Simulation summary

r2SCAN+rVV10 predicts that Au4PbSiSb4 (space group Amm2) (remark: doubtful) has a density of states within about 0.2 eV of the Fermi energy of 0.473 states/eV per atom. GW (G0W0@PBE) predicts that BaAl2HfO6 (space group P4/mmm) (lattice parameters set to SrAl2HfO6 values) has a calculated E_gap of 3.6 eV. DFT (LDA) predicts that a two-dimensional (2D) nanosheet of MoReS3Se (uniaxial strain of +1.5% parallel to the shortest primitive vector, no Poisson relaxation) (remark: doubtful) has a vacuum work function of 4.6 eV. DFT-PBEsol predicts that a two-dimensional (2D) nanosheet of SnSeTe (remark: doubtful) has a vacuum work function of 5.3 eV. PBE+D3(BJ) gives SnMoS2Se2 (space group P3m1) a density of states within about 0.2 eV of the Fermi energy of 0.244 states/eV per atom. DFT-PBEsol gives CrNbS4 (space group Cmmm) a net spin moment of 0.4 μ_B/atom. SevenNet-0 (machine-learned potential) predicts that V6CN2 (space group P312) has a bulk modulus B0 of 234 GPa. DFT-PBE gives Co3NiSi8 (space group R-3m) (under uniaxial strain of +0.5% in the [11-20] direction) a density of states within about 0.4 eV of the Fermi energy of 0.279 states/eV per atom, a strain energy per atom of 0.182 meV atom⁻¹ and a tension-positive uniaxial stress of 0.963 GPa. PET-OMat-S (machine-learned potential) predicts that Ni3Sn2Sb2 (space group Cm) has a lowest q = 0 optical phonon frequency ν_opt (minus sign if imaginary) of 86.09 cm⁻¹. DFT (LDA) gives WSn2 (space group P6222) (remark: doubtful: it includes the strain energy of another functional's geometry) a ΔEf of 0.4 eV atom⁻¹. DFT-PBE predicts that InGaSb2 (space group Cm) ((100) biaxial strain, ε = -2.4%) has a calculated E_gap of 0.0 eV. Experimentally, unstrained Ga0.5In0.5Sb (alloy, F-43m) has a band gap of 0.34 eV. DFT-PBE gives Mn6PtNi5 (space group P2/m) (-3.6% biaxial strain in the (010) plane) a density of states within about 0.4 eV of the Fermi energy of 0.689 states/eV per atom, a spin polarization near the Fermi level of -33.08 %, a largest single-site spin moment (m_max) of 3.604 Bohr magnetons, a strain energy per atom of 7.772 meV atom⁻¹ and a mean in-plane stress (negative in compression) of -2.069 GPa. DFT-PBEsol predicts that tetragonal BTO (space group P4mm) (+1% biaxial strain parallel to (100), zero out-of-plane strain) has a calculated E_gap of 1.8 eV. Experimentally, unstrained BaTiO3 (P4mm) has a band gap of 3.15 eV. DFT-PBE gives tin antimonide (SnSb) (space group Pmna) (-3% biaxial strain parallel to (001), zero out-of-plane strain) (remark: doubtful: the k-mesh, or the interpolation on it, may be too coarse) a density of states within about 0.2 eV of the Fermi energy of 0.538 states/eV per atom. rev-vdW-DF2 gives Pb2Mo3C3Sn2 (space group P3m1) a crystal density of 8.386 g/cc, an average nearest-neighbor distance of 2.328 angstrom, a cell length a of 3.396 angstrom, a lattice constant c of 19.34 angstrom and a first-shell ⟨d⟩ at the Pb site of 3.007 angstrom. DFT (r2SCAN) gives Mg4SeTe3 (space group P-4m2) a cell length a of 4.486 angstrom, a lattice constant c of 12.59 angstrom, a crystal density of 3.664 g/cc and an average nearest-neighbor distance of 2.721 angstrom. PBE+U gives Na2NiBiF7 (space group Ima2) a ΔEf of -2.7 eV atom⁻¹. DFT-PBE gives hafnium nitride (HfN) (space group F-43m) a mean atomic volume of 15 Å³ per atom. Experiment gives HfN (Fm-3m) a volume of 11.53 Å³/atom (diffraction). DFT-PBEsol predicts that a two-dimensional (2D) nanosheet of BiSbTe3 has an EA of 4.4 eV. PBE+D3(BJ) predicts that W3ReS8 (space group P-6m2) (0.5 GPa) has a density of states within about 0.4 eV of the Fermi energy of 0.244 states/eV per atom and a spin polarization near the Fermi level of 12.38 %. DFT (LDA) predicts that TiWCo6 (space group P4/mmm) ((001) biaxial strain, ε = +1.5%) has a calculated E_gap of 0.0 eV. PET-OMat-S+D3(BJ) (machine-learned potential) gives zinc germanium nitride (ZnGeN2) (space group P3m1) ((0001) biaxial strain, ε = +1.5%) a lowest q = 0 optical phonon frequency ν_opt (minus sign if imaginary) of 121.7 cm⁻¹. DFT-PBE predicts that Cd2ZnTe3 (space group Cm) has a bulk modulus B0 of 37 GPa. GW (G0W0@PBEsol) gives K2PtCl6-type rubidium hexachlorotellurate a calculated E_gap of 4.1 eV. Experiment gives Rb2TeCl6 (Fm-3m) an optical gap of 2.38 eV (300 K, diffuse reflectance). MACE-MPA-0+D3(BJ) (machine-learned potential) gives CdSnO2 (space group P4mm) a mean atomic volume of 16 Å³ per atom. DFT-PBEsol gives TaWMo2N4 (space group P3m1) (under uniaxial strain of +0.5% in the [0001] direction) a calculated E_gap of 0.0 eV. HSE06@PBE gives silica (SiO2) (space group P6422) a calculated E_gap of 7.4 eV. Experimentally, SiO2 (amorphous, fused silica) has a band gap of 8.9 eV. MACE-MPA-0 (machine-learned potential) gives CdZnGe2O6 (space group R3) a mean atomic volume of 11 Å³ per atom. DFT-PBEsol predicts that VW3CN3 (space group P3m1) (lattice parameters set to NbW3CN3 values) has a calculated E_gap of 0.0 eV. DFT-PBE predicts that O3-NaTiS2 (space group R-3m) has a net spin moment of 0.2 μ_B/atom. DFT-PBE gives Ta3WC2 (space group P-3m1) (P-3m1 atomic arrangement with 12% mixed pairs) a density of states within about 0.4 eV of the Fermi energy of 0.329 states/eV per atom. PET-OMAD-S (machine-learned potential) gives LiPt6Cd (space group P4/mmm) a ΔEf of -0.3 eV atom⁻¹.